- InGaS3 (P63/mmc): PET-MAD-S 1.6 (machine-learned potential) ΔH<sub>f</sub> -0.7 eV per atom
- CuF<sub>6</sub>FeK<sub>2</sub> (P4/mmm, no. 123): DFT-PBEsol average DOS within approximately ±0.2 eV of the Fermi level 0.355 states/eV per atom, spin polarization near E<sub>F</sub> -67.13 %, maximum spin magnetic moment on a single atom 3.962 Bohr magnetons
- ordered Na<sub>0.5</sub>Li<sub>0.5</sub>BiO<sub>3</sub> (R3, no. 146): DFT-PBEsol ΔH<sub>f</sub> -1.2 eV per atom
- ordered Ge<sub>0.75</sub>Si<sub>0.25</sub> (P-3m1, no. 164): Tersoff (force field) lowest zone-center optical phonon frequency (negative if imaginary) 74.22 cm-1
- fcc ruthenium: DFT-PBEsol average DOS within approximately ±0.2 eV of the Fermi level 1.052 states/eV per atom, average Fermi velocity 6.929 10⁵ m/s, isotropic shear modulus μ (Hill approximation) 199.9 GPa, E<sub>VRH</sub> 502.2 GPa, elastic constant C<sub>11</sub> 517.6 GPa, elastic constant C<sub>12</sub> 256.4 GPa; vs measured: Ru (P63/mmc): shear modulus = 172 GPa, Young's modulus = 413.7 GPa (annealed)
- ordered W<sub>0.5</sub>Mo<sub>0.5</sub>O<sub>2</sub> (Cmmm, no. 65): DFT-PBEsol volume per atom 11 Å³ per atom
- In<sub>2</sub>MnSnTe<sub>4</sub> (I-42m, no. 121): DFT-PBE maximum spin magnetic moment on a single atom 3.947 Bohr magnetons
- W7Co (C2/m): r2SCAN+rVV10 (remark: not the ground state) net spin moment 0.3 μB/atom
- ordered Mg<sub>0.25</sub>Cd<sub>0.25</sub>Zn<sub>0.5</sub>O (Pmm2, no. 25), -3% biaxial strain in the (100) plane: HSE06@PBE calculated electronic band gap 2.5 eV
- GaN<sub>2</sub>Y (P3m1, no. 156): DFT-PBEsol volume per atom 15 Å³ per atom
- O<sub>10</sub>Ta<sub>3</sub>V (Pm, no. 6): PET-OMat-S+D3(BJ) (machine-learned potential) volume per atom 14 Å³ per atom
- ordered In<sub>0.25</sub>Ga<sub>0.25</sub>Al<sub>0.5</sub>As<sub>0.5</sub>Sb<sub>0.5</sub> (Pm, no. 6): DFT-PBE volume per atom 28 Å³ per atom
- Mo<sub>3</sub>Se<sub>8</sub>Ta (P-6m2, no. 187), +1.6% biaxial strain in the (0001) plane: PBE+D3(BJ) (remark: doubtful) average DOS within approximately ±0.4 eV of the Fermi level 0.196 states/eV per atom
- PdAs2 (Pa-3): WC volume per atom 18 Å³ per atom; vs measured: volume = 17.87 Å³/atom (diffraction)
- AlRhRu (I4mm, no. 107): DFT (LDA) average DOS within approximately ±0.2 eV of the Fermi level 1.381 states/eV per atom, average Fermi velocity 2.511 10⁵ m/s
- N<sub>7</sub>NbZr<sub>6</sub> (R-3m, no. 166), -0.5% biaxial strain in the (0001) plane: DFT-PBEsol volume per atom 12 Å³ per atom
- As<sub>2</sub>GaSc (R-3m, no. 166): r2SCAN+rVV10 average DOS within approximately ±0.2 eV of the Fermi level 0.341 states/eV per atom, average Fermi velocity 5.097 10⁵ m/s
- MoGeSi (Cmcm), -1% biaxial strain in the (010) plane: DFT-PBE volume per atom 14 Å³ per atom
- WSSe, sheet: DFT (LDA) calculated E<sub>g</sub> (direct) 1.887 eV
- VRuSi (F-43m): DFT-PBEsol average DOS within approximately ±0.2 eV of the Fermi level 1.484 states/eV per atom, average Fermi velocity 2.314 10⁵ m/s, isotropic shear modulus μ (Hill approximation) 38.60 GPa, E<sub>VRH</sub> 108.8 GPa, elastic constant C<sub>11</sub> 237.7 GPa, elastic constant C<sub>12</sub> 179.8 GPa
- PbCdSeTe (R3m), at 4.5 GPa: DFT (LDA) volume per atom 25 Å³ per atom
- ordered TiW<sub>0.5</sub>Mo<sub>0.5</sub>C<sub>2</sub> (C2/m, no. 12), +1% biaxial strain in the (001) plane: DFT (r2SCAN) lattice constant a 10.34 Å, b-axis lattice constant 3.090 Å, c-axis lattice parameter 5.276 Å, density ρ 8.476 g/cm3, mean nearest-neighbour distance 2.163 Å, shortest center-to-vertex distance in the Ti coordination polyhedron 2.156 Å
- B<sub>2</sub>NP (Cm, no. 8), -1.2% uniaxial strain along [001]: hybrid DFT (HSE06) calculated electronic band gap 0.0 eV
- O<sub>6</sub>SnSr<sub>2</sub>Zr (I4/m, no. 87): HSE06@PBE calculated electronic band gap 6.0 eV